NH5VSe2O7 (P21/m): theory against experiment

### Volume
| source | value | notes |
|---|---|---|
| r²SCAN+U | 10.32 Å³/atom | calculated |
| DFT-r2SCAN | 10.34 Å³/atom | calculated |
| lab | 10.30 Å³/atom | diffraction |